[DFT (PBEsol)] Ca2HfO4 (Pbam), (100) surface, 11.4 Å film: ionisation energy = 5.70 eV
[r²SCAN-L] Ba₃InO (#221), N atom occupying an O lattice site, dopant: N, 25%: DOS within ~0.4 eV of EF = 0.807 states/eV per atom
[r2SCAN meta-GGA] CaMg₆O₈V (#123), neutral vanadium-on-Mg antisite defect (site 2 of 3), simulation box of 32 atoms: average displacement of first-nearest-neighbor atoms away from the defect site = 0.031 angstrom, maximum host-atom displacement Δr_max = 0.042 angstrom
[r²SCAN+SOC] fcc Pt, substitutional Mg, 1/27 substitution: DOS within ~0.4 eV of EF = 1.213 states/eV per atom
[DFT (PBEsol)] CaRb₂S₄Zn₂ (010) (#12), film thickness 7.9 Å: ionisation energy = 4.22 eV
[r²SCAN-L] GaGeY (#156), neutral Ge monovacancy, simulation box of 24 atoms: DOS within ~0.4 eV of EF = 0.336 states/eV per atom
[r2SCAN meta-GGA] SrRh4P3 (P4/mmm), neutral Sr vacancy, 32-atom cell: DOS within ~0.4 eV of EF = 0.359 states/eV per atom
[r²SCAN+D3(BJ)] YRh4CuGa2 (P4/mmm), Sn substituting for Ga (14-fold site), 1 in 8: DOS within ~0.4 eV of EF = 0.422 states/eV per atom
[MACE-MPA-0 (machine-learned potential)] Ag3Au3O4 (R-3m): Voigt–Reuss–Hill shear modulus = 11.80 GPa, VRH Young's modulus = 32.57 GPa, single-crystal elastic constant C11 = 75.53 GPa, single-crystal elastic constant C12 = 48.59 GPa, single-crystal elastic constant C13 = 27.72 GPa, single-crystal elastic constant C33 = 58.96 GPa
[HISS] CoCu₂Ni (#166) (remark: doubtful: the cells may be in different spin or electronic states, so their differences needn't come from the stated change): net magnetization = 0.70 μB/atom
[r2SCAN meta-GGA] Y3Ag2Al (P-3m1), (10-10) surface, 17.5 Å film: E_surf = 1.16 J/m2
[PBEsol+DMFT] Fe₅Ir (#65): largest screened d-shell local moment in the paramagnetic phase = 2.235 Bohr magnetons, max. instantaneous d moment = 2.591 Bohr magnetons
[DFT (PBEsol)] Ca₃Rh (010) (#62), film thickness 9.3 Å: E_surf = 0.56 J/m2
[HSE06 hybrid DFT] Al₂Fe₃Si₃ (#2): calculated largest energy gap near the Fermi level = 1.061 eV, calculated energy of the lowest unoccupied state relative to the highest occupied state = 1.061 eV [lab value: band gap = 0.18 eV (polycrystal, Arrhenius plot of resistivity)]
[r2SCAN meta-GGA] VWPt6 (P-6m2), neutral V-on-Pt antisite (site 1 of 2), 24-atom cell: average displacement of first-nearest-neighbor atoms away from the defect site = -0.044 angstrom, maximum host-atom displacement Δr_max = 0.098 angstrom
[mBEEF] NbPdSi (#189): DOS within ~0.2 eV of EF = 0.822 states/eV per atom